First-principles data

A neutral cesium vacancy in monoclinic Au1 Cs1 Se1 Te2 [C2/c] (40-atom cell) was studied in DFT-r2SCAN, where its calculated maximum gap around the Fermi energy equals 0.819 eV and its calculated HOMO-LUMO energy gap ΔE_HL equals 0.000 eV.
Within DSH, a neutral tellurium vacancy (next to 3 Cd and 1 Zn) in monoclinic Cd2 Hg1 Te4 Zn1 [Pm] (32-atom cell) is found to have a calculated maximum gap around the Fermi energy of 1.792 eV and a calculated HOMO-LUMO energy gap ΔE_HL of 1.792 eV.
InGa3Al2Sb6 [C2] was studied in GW (G0W0@HSE06), where its calculated maximum gap around the Fermi energy equals 1.255 eV and its calculated HOMO-LUMO energy gap ΔE_HL equals 1.255 eV.
Within DFT-HSE06, Si substituting for As in K2Ca2PAs [P4mm] (1 in 4) (remark: doubtful) is found to have a calculated maximum gap around the Fermi energy of 1.176 eV and a calculated HOMO-LUMO energy gap ΔE_HL of 0.000 eV.
Within DD-RSH-CAM, orthorhombic Ag1 C1 N1 S1 [Pnnm] is found to have a calculated maximum gap around the Fermi energy of 4.910 eV and a calculated HOMO-LUMO energy gap ΔE_HL of 4.910 eV. Measurements on Ag1 C1 N1 S1 (C2/c) find a band gap of 3.4 eV (powder, nanostructure, diffuse reflectance).
Within DFT-HSE06, rhombohedral Al6 As6 Ga1 P1 [R3m] is found to have a calculated maximum gap around the Fermi energy of 2.108 eV and a calculated HOMO-LUMO energy gap ΔE_HL of 2.108 eV.
Within DFT (LDA), a substitutional zinc impurity at the silver site in monoclinic Ag1 Cl3 Na2 [C2/m] (1 in 5) (remark: doubtful: the run may have ended in a false, metastable or unconverged electronic or spin state) is found to have a calculated maximum gap around the Fermi energy of 1.713 eV and a calculated HOMO-LUMO energy gap ΔE_HL of 0.000 eV.
A substitutional selenium impurity at the bromine site in rhombohedral Br3 K1 Sr1 [R3̄] (16.7% Se) was studied in rVV10, where its calculated maximum gap around the Fermi energy equals 2.890 eV and its calculated HOMO-LUMO energy gap ΔE_HL equals 0.337 eV.
A substitutional tin impurity at the phosphorus site in tetragonal Li1 O4 P1 Zn1 [I4̄] (1 in 5) was studied in DFT (LDA), where its calculated maximum gap around the Fermi energy equals 3.289 eV and its calculated HOMO-LUMO energy gap ΔE_HL equals 0.000 eV.
Within B3LYP, monoclinic Ag1 F6 Fe1 K1 [C2] is found to have a calculated maximum gap around the Fermi energy of 3.107 eV, a calculated HOMO-LUMO energy gap ΔE_HL of 3.107 eV and a largest atomic spin magnetic moment of 4.148 μB.
monoclinic Al13 Ge2 P10 Sb5 [C2] (far pair) was studied in DFT-HSE06 (remark: doubtful), where its calculated maximum gap around the Fermi energy equals 0.608 eV.
Cu substituting for Co in Li2CoGeS4 [Pc] (1 in 4) was studied in DFT-r2SCAN, where its calculated maximum gap around the Fermi energy equals 1.198 eV and its calculated HOMO-LUMO energy gap ΔE_HL equals 0.088 eV.
Within DFT-HSE06, a substitutional copper impurity at the silicon site in chalcopyrite ZnSiAs₂ (1 in 10) is found to have a calculated maximum gap around the Fermi energy of 1.431 eV and a calculated HOMO-LUMO energy gap ΔE_HL of 0.000 eV. Experiment gives undoped ZnSiAs2 (I-42d) a band gap of 1.7 eV.
monoclinic ZnAs₂ was studied in PBE0, where its calculated maximum gap around the Fermi energy equals 1.615 eV and its calculated HOMO-LUMO energy gap ΔE_HL equals 1.615 eV. In experiments on it, the band gap is 0.98 eV (300 K, exciton line in transmission plus binding energy).
monoclinic In1 S1 Se1 [P2₁/c] was studied in HISS, where its calculated maximum gap around the Fermi energy equals 2.514 eV and its calculated HOMO-LUMO energy gap ΔE_HL equals 2.514 eV.
A substitutional sulfur impurity at the oxygen site (3-fold site) in orthorhombic O4 Si1 Sn1 [Cmmm] (1 in 16) was studied in B3LYP (remark: doubtful: the cell isn't fully relaxed), where its calculated maximum gap around the Fermi energy equals 2.897 eV and its calculated HOMO-LUMO energy gap ΔE_HL equals 2.897 eV.
triclinic Ge3 Se2 Sn3 Te4 [P1] was studied in r2SCAN0 (remark: doubtful: the k-mesh, or the interpolation on it, may be too coarse), where its calculated maximum gap around the Fermi energy equals 0.982 eV and its calculated HOMO-LUMO energy gap ΔE_HL equals 0.982 eV.
rhombohedral Ge4 S1 Se1 Te2 [R3m] was studied in TASK, where its calculated maximum gap around the Fermi energy equals 0.598 eV and its calculated HOMO-LUMO energy gap ΔE_HL equals 0.598 eV.
Within DFT-PBEsol, a neutral zinc vacancy in orthorhombic Cr1 O4 Sc1 Zn1 [Imma] (28-atom cell) is found to have a calculated maximum gap around the Fermi energy of 1.224 eV and a calculated HOMO-LUMO energy gap ΔE_HL of 0.000 eV.
Within HSE06+D3(BJ), monoclinic Se2 Si1 [P2₁/c] is found to have a calculated maximum gap around the Fermi energy of 3.211 eV and a calculated HOMO-LUMO energy gap ΔE_HL of 3.211 eV. In experiments on Se2 Si1 (phase not stated), the band gap is 2.4 eV.
monoclinic F1 In1 O3 Se1 [P2₁/m] was studied in DFT-HSE06, where its calculated maximum gap around the Fermi energy equals 4.410 eV and its calculated HOMO-LUMO energy gap ΔE_HL equals 4.410 eV.
A neutral cadmium vacancy in tetragonal Cd1 Mg1 Te4 Zn2 [I4̄] (40-atom cell) was studied in DFT-r2SCAN, where its calculated maximum gap around the Fermi energy equals 1.902 eV and its calculated HOMO-LUMO energy gap ΔE_HL equals 0.000 eV.
HfGeO4 [C2/c] was studied in DD-RSH-CAM, where its calculated maximum gap around the Fermi energy equals 7.481 eV and its calculated HOMO-LUMO energy gap ΔE_HL equals 7.481 eV.
Within revPBE0, a substitutional ruthenium impurity at the iridium site in rhombohedral Ir1 Rb1 Te2 [R3̄m] (1 in 7) (remark: doubtful) is found to have a calculated maximum gap around the Fermi energy of 1.525 eV and a calculated HOMO-LUMO energy gap ΔE_HL of 1.525 eV.